Q: What does r2SCAN+D3(BJ) give for the (100) facet of La₄In₂O (lanthanum indium oxide) [I4/mmm] (12.2 Å film)?
A: The E_vac − EF is 2.69 eV.

Q: What does HSE06 give for the (001) facet of Ta-W-Mo compound Ta₂WMo₆ [C2/m] (9.8 Å film)?
A: The E_vac − EF is 3.76 eV.

Q: What does r2SCAN give for the (11-20) facet of Sr-Ir-Ni-Zn compound SrIrNiZn [R3m] (8.4 Å film)?
A: The E_vac − EF is 3.81 eV.

Q: What does SCAN+rVV10 give for the (100) facet of Sr-Mg-In compound SrMgIn₃ [I-4m2] (4.7 Å film) (remark: doubtful)?
A: The E_vac − EF is 3.53 eV.

Q: What does PBEsol give for the (100) facet of Y₃Ni₂Si₂ (yttrium nickel silicide) [Immm] (10.0 Å film)?
A: The E_vac − EF is 3.70 eV.

Q: What does optB88-vdW give for an atomically thin sheet of NiPSe₃ [R-3] (2 layers) (remark: not the ground state)?
A: The E_vac − EF is 4.98 eV.

Q: What does HSE06 give for the (010) facet of Sc₂WBiO₈ (scandium tungsten bismuth oxide) [Cmmm] (3.4 Å film)?
A: The E_vac − EF is 5.83 eV.

Task: estimate the r2SCAN result for a (010) film of V3WRu2 (about 13 Å thick ({110} on the underlying cubic axes), with Mn for the outermost Ru).
Answer: E_vac − EF 4.83 eV

Task: estimate the r2SCAN+D3(BJ)-ATM result for the (001) facet of V₈AlGe₂ (vanadium aluminum germanide) [C2/m] (11.2 Å film) (remark: doubtful: the cells may be in different spin or electronic states, so their differences needn't come from the stated change).
Answer: E_vac − EF 3.56 eV

Task: estimate the r2SCAN result for the (100) surface of CaInN [P4/nmm] (10.9 Å film).
Answer: E_vac − EF 3.08 eV

Task: estimate the PBEsol result for the (100) surface of Rh4Zn3Sb [I4/mmm] (6.5 Å film).
Answer: E_vac − EF 4.78 eV

Q: What does r2SCAN+rVV10+SOC give for the (100) facet of CaY₃Zr₂N₆ (calcium yttrium zirconium nitride) [C2/m] (14.2 Å film)?
A: The E_vac − EF is 2.60 eV.

Task: estimate the AM05 result for the (10-10) facet of Ni-Au-Cu-Sn compound Ni₂AuCuSn₄ [P-3m1] (10.5 Å film).
Answer: E_vac − EF 4.16 eV

Q: What does PBEsol give for a film, in (001) orientation, of Co-Pt-Ni compound Co₂PtNi₂ (about 8 Å thick ({110} on the underlying tetragonal axes), with Mn for the outermost Co)?
A: The E_vac − EF is 3.79 eV.

Q: What does HSEsol give for the (110) facet of Ta-Ru-Au compound TaRuAu [I4mm] (4.7 Å film) (remark: doubtful)?
A: The E_vac − EF is 4.91 eV.

Q: What does HSE06 give for the (110) facet of Ca-La-Pt compound CaLa₃Pt₂ [Pmc2₁] (13.0 Å film)?
A: The E_vac − EF is 2.62 eV.

Task: estimate the LDA result for the (001) facet of HfB₁₂ (hafnium boride) [Fm-3m] (3.7 Å film).
Answer: E_vac − EF 6.11 eV

Task: estimate the HSE06 result for a film, in (100) orientation, of Co-Pt-Ni-Al compound Co₂PtNi₃Al₆ (about 12 Å thick ({102} on the underlying tetragonal axes)) (remark: doubtful).
Answer: E_vac − EF 4.72 eV

Task: estimate the r2SCAN+rVV10 result for the (100) facet of Sr₂PbGe₂ (strontium lead germanide) [Cmmm] (6.0 Å film).
Answer: E_vac − EF 3.41 eV

Task: estimate the mBEEF result for a film, in (10-10) orientation, of Pt (about 10 Å thick, with Ag for the outermost Pt).
Answer: E_vac − EF 4.86 eV

Task: estimate the PBEsol result for the (100) facet of Pd-Au-In compound PdAu₄In [C2/m] (4.3 Å film).
Answer: E_vac − EF 5.13 eV

Task: estimate the TM result for the (111) facet of L12-ordered AgCu₃ (4.3 Å film) (remark: doubtful).
Answer: E_vac − EF 4.73 eV

Task: estimate the r2SCAN result for Ge_Te[0] in a sheet of GeTe (36-atom cell).
Answer: E_vac − EF 4.61 eV

Q: What does HSE12s give for the (11-20) facet of Sc-Pd-Ga compound ScPd₂Ga [P6₃/mmc] (10.6 Å film)?
A: The E_vac − EF is 4.15 eV.

Task: estimate the r2SCAN result for the (11-20) facet of Co-Pd compound CoPd [P-6m2] (4.0 Å film).
Answer: E_vac − EF 4.59 eV

Q: What does HSE12s give for a film, in (110) orientation, of ordered Mg₀.₈Zn₀.₂Ag (about 9 Å thick)?
A: The E_vac − EF is 4.10 eV.

Q: What does r2SCAN give for the (10-11) facet of Ta-Rh compound Ta₇Rh₆ [R-3m] (8.8 Å film)?
A: The E_vac − EF is 4.30 eV.

Q: What does HSE06 give for the (110) facet of Ti-Ru-Rh-Zn compound TiRuRhZn [P4mm] (8.6 Å film)?
A: The E_vac − EF is 4.55 eV.

Q: What does LDA give for the (010) surface of PbSnS2 [C2/m] (10.3 Å film)?
A: The E_vac − EF is 4.41 eV.
In the lab, Sn0.5Pb0.5S (alloy, orthorhombic layered (SnS type), Pnma) shows a work function of 4.2 eV (film, (100) face, UPS).

Q: What does r2SCAN give for the (001) facet of Nb₂MoGe₆ (niobium molybdenum germanide) [C222] (6.7 Å film)?
A: The E_vac − EF is 4.14 eV.

Task: estimate the SOGGA result for the (101) facet of Mg-Pd-Ag compound Mg₅PdAg₄ [P4/mmm] (12.7 Å film).
Answer: E_vac − EF 3.72 eV

Task: estimate the HISS+SOC result for a film, in (110) orientation, of NSZr₄ (about 8 Å thick ({100} on the underlying tetragonal axes)).
Answer: E_vac − EF 3.06 eV